Simulation summary

Formula & Space group & Case & Functional & Remark & net spin moment [μB/atom] & expt. \\
\hline
Fe$_6$TeSe$_5$ & R3, no. 146 & - & RPBE & - & 0.00 & - \\
hafnium vanadium oxide HfV$_3$O$_8$ & Pmmm, no. 47 & - & BLYP & - & 0.25 & - \\
BaMnPBi & I-4m2, no. 119 & on the lattice of BaMnPSb & DFT (PBEsol) & - & 0.00 & - \\
GdHgTl & P63/mmc & - & DFT (r2SCAN) & - & 2.56 & - \\
CeO & R3m & at 6 GPa & DFT (PBEsol) & not the ground state & 0.05 & - \\
samarium manganese silicide SmMn$_2$Si$_2$ & I4/mmm, no. 139 & -1% biaxial strain in the (001) plane & DFT (LDA) & - & 1.69 & - \\
Fe-Co-Ni compound FeCo$_6$Ni$_5$ & P3m1, no. 156 & - & optB88-vdW & - & 1.25 & - \\
ordered Sr$_{0.5}$Ca$_{0.5}$RuO$_3$ & I-42m, no. 121 & - & SCAN & - & 0.03 & - \\
hafnium vanadium oxide HfVO$_4$ & Cmmm, no. 65 & at 4 GPa & DFT (PBEsol) & - & 0.17 & - \\
Sr2ScMn3O7 & Pmmm & - & DFT (r2SCAN) & - & 0.96 & - \\
perovskite RbMnF$_3$ & - & - & PBE+U & - & 0.00 & - \\
monoclinic Cr$_3$Te$_4$ & - & spins ferromagnetic & hybrid DFT (HSE06) & - & 1.43 & Cr3Te4 (monoclinic, C2/m): saturation moment per atom 0.986 μB \\
Pt-Fe compound PtFe & Pm-3m, no. 221 & on the lattice of CoFe & DFT (PBE) & - & 1.46 & unstrained PtFe (P4/mmm): net moment 1.7 μB/atom \\
mercury chromium sulfide HgCr$_2$S$_4$ & Fd-3m, no. 227 & - & DFT (PBEsol) & - & 0.85 & saturation moment per atom 0.8571 μB (2 K, SQUID magnetometry) \\
Co-Ni-Cu compound CoNi$_2$Cu & I-4m2, no. 119 & - & MS2 & - & 0.72 & - \\
lanthanum titanium aluminum oxide La$_2$TiAl$_3$O$_9$ & Cmmm, no. 65 & at 3 GPa & DFT (PBEsol) & - & 0.07 & - \\
Fe-Co-Pt-Ni compound Fe$_4$Co$_2$PtNi & Amm2, no. 38 & -3.6% uniaxial strain along [100], other dimensions held & DFT (PBEsol) & - & 1.83 & - \\
α-Sr$_2$VO$_4$ & I4/mmm, no. 139 & -1.5% biaxial strain in the (110) plane & vdW-DF-cx & - & 0.11 & - \\
tetrataenite (NiFe) & - & - & SCAN & - & 1.73 & Fe0.5Ni0.5 (alloy, Fm-3m): saturation moment per atom 1.56 μB (single crystal, 300 K, disordered, volume magnetization) \\
NiPt & P-6m2 & - & DFT (PBE) & - & 0.54 & NiPt (disordered, Fm-3m): saturation moment per atom 0.25 μB (disordered, vibrating sample magnetometer) \\
monoclinic MnSb$_2$S$_4$ & C2/m, no. 12 & - & r2SCAN+rVV10 & - & 0.71 & - \\
sodium cobalt tin oxide Na$_2$CoSnO$_4$ & C2/m, no. 12 & -2% biaxial strain in the (001) plane & r2SCAN+rVV10 & - & 0.38 & - \\
perovskite-type Mn$_4$C & - & - & DFT (PBEsol) & doubtful & 0.00 & - \\
hafnium chromium nitride Hf$_4$CrN$_5$ & I4/m, no. 87 & -3% biaxial strain in the (001) plane, other dimensions held & DFT (PBE) & - & 0.22 & - \\